With r²SCAN, from the Fermi surface, we obtain for orthorhombic TaB (Cmcm) a mean plasma frequency of 5.12 eV.

Calculations on the (110) tetragonal KGa$_3$ surface (I-4m2) with r2SCAN yield a surface energy of 0.58 J/m2.

With the Boltzmann equation for a metal (r²SCAN, scaled by Ziman's formula, with PBEsol's spin-orbit correction), we obtain for ZrCuSn2 (P4/nmm) a phonon-limited resistivity at 77 K by Ziman's formula in r2SCAN, with any correction for spin-orbit coupling of 5.90 μΩ cm.

With r2SCAN, we obtain for CaZn10Al2 (Fmmm) a density of 6.07 g/cm³, an energy above competing phases of 50 meV/atom, a cohesive energy of 1.98 eV/atom and a states at Fermi level of 0.22 per eV per atom.

Calculations on monoclinic Li$_2$SiSe$_3$ (Cc) with phonons at Γ and the response to a field (r²SCAN+rVV10) yield a static permittivity, as AMSET was given it of 7.1 and a polar phonon's effective energy of 47 meV.

Calculations on YPdPb (P-62m) with r2SCAN yield a volume of 22.6 Å³/atom.

Calculations on Ti2P (P-62m) with r2SCAN yield a bulk modulus of 166 GPa.

Measurements on LuNiO3 (P21/c) find a volume of 10.31 Å³/atom (diffraction). Calculations on perovskite LuNiO$_3$ (Pnma) with r2SCAN yield a volume of 10.2 Å³/atom.

With r²SCAN+rVV10, we obtain for tetragonal Ag$_3$Hg$_2$In$_3$Te$_8$ (P-4) a computed band gap of 0.27 eV.

Calculations on the (10-14) rhombohedral ScCr(BO$_3$)$_2$ surface (R-3) with r2SCAN yield a surface energy of 1.08 J/m2.

Calculations on hexagonal Ti$_3$SiN$_2$ (P6$_3$/mmc) with r²SCAN, from the Fermi surface yield a mean plasma frequency of 3.15 eV.

With DD-r²SCANH with spin-orbit coupling, we obtain for monoclinic GeNb$_2$O$_6$ (C2/c) a computed band gap of 3.08 eV.

Calculations on Cd4ZnTe5 (I-4) (temperature: 900, bands: hse06, carriers: electrons, doping: 19) with perturbation theory (r²SCAN) yield an electronic permittivity, as AMSET was given it of 7.6.

Calculations on hexagonal ThCo$_2$Ga$_3$ (P6/mmm) with r2SCAN yield a magnetic moment of 0.00 μB/atom.

With phonons at Γ and the response to a field (r²SCAN+rVV10), we obtain for tetragonal AgGaTe$_2$ (I-42d) a static permittivity, as AMSET was given it of 12.0 and a polar phonon's effective energy of 23 meV.

Calculations on MgZn3Te4 (I-42m) (gap: own, wavelength: 589, thickness: 500) with r2SCAN yield a computed height of the onset of absorption above the band gap of 0.03 eV, a computed Kane energy of the transition across the least direct gap of 12.21 eV, a refractive index at 589 nm of 2.79 and a birefringence at 589 nm of 0.000.

With r²SCAN+rVV10, we obtain for the (213) tetragonal AgCuZnSnTe$_4$ surface (I-4) (remark: may be polar) a surface energy of 0.50 J/m2.

With HSE06, we obtain for monoclinic SrCa$_3$Sn$_4$O$_{12}$ (Pm) a computed band gap of 4.07 eV.

With r²SCAN+U+rVV10, we obtain for delafossite SmCuO$_2$ (remark: 4f moments left out) a magnetic moment of 0.00 μB/atom.

With r2SCAN, we obtain for the (110) surface of La4Rh3Au (Pmm2) (remark: perhaps lowered by a distortion) a surface energy of 0.79 J/m2.

Calculations on tetragonal Ba$_4$BiSbO (I4mm) with a photodiode's simulation (drift-diffusion, with HSE06's gap and carriers and r²SCAN+rVV10's spectrum) yield a photodiode bandwidth of 5.40 GHz, a bandwidth-efficiency product of 5.39 GHz, a saturation current density of 645.9 A/cm² and a quantum efficiency at 850 nm of 100 %.

With r²SCAN+U, we obtain for K2MnV2O7 (P-421m) a formation energy of -2.39 eV/atom.

Calculations on the (010) monoclinic Cu$_2$GeS$_3$ surface with r²SCAN+rVV10 yield a surface energy of 0.64 J/m2.

Calculations on tetragonal Zr$_3$GeO$_8$ (I-42m) with an optimally tuned hybrid with spin-orbit coupling yield a computed band gap of 6.25 eV.

With PBEsol, from the optical spectrum, we obtain for monoclinic La$_4$GeSbTe$_2$ (P2/m) (wavelength: 633, thickness: 10) a plasma energy of the free electrons of 3.04 eV.

Calculations on tetragonal Pt$_9$In$_2$Pb (P4/mmm) with r2SCAN yield a computed band gap of 0.00 eV.

With r2SCAN, we obtain for NaBa2O (Cmme) a contrast of the reflectance between polarisations at 633 nm of 4 points.

With r2SCAN, we obtain for orthorhombic Hf$_3$Co$_4$Si$_4$ (Immm) (without spin polarization) a density of 9.78 g/cm³, a cohesive energy of 5.88 eV/atom and a states at Fermi level of 0.696 per eV per atom.

With r²SCAN+U, we obtain for cubic Fe$_2$O$_3$ (Ia-3) a free path beyond which half of the heat is carried at 300 K by the Boltzmann equation in r2SCAN+U of 76.7 nm and a share of the heat-carrying phonons' scattering that is by four-phonon collisions at 300 K by the Boltzmann equation in r2SCAN+U of 2.9 %.

Calculations on trigonal ordered Mg$_{0.2}$Zn$_{0.8}$Se (P3m1) with r2SCAN yield a computed band gap of 1.99 eV.

With Meep, on r²SCAN, we obtain for tetragonal Li$_2$IrIn$_8$ (P4/mmm) a wire-grid extinction ratio at 193 nm of 5.9 dB and a wire-grid transmittance at 193 nm of 25 %.

Calculations on orthorhombic Pd$_3$Pb$_2$P (Cmc2$_1$) with the Boltzmann equation for a metal (r²SCAN, scaled by Ziman's formula, with PBEsol's spin-orbit correction) yield a phonon-limited resistivity at 77 K by Ziman's formula of 7.86 μΩ cm.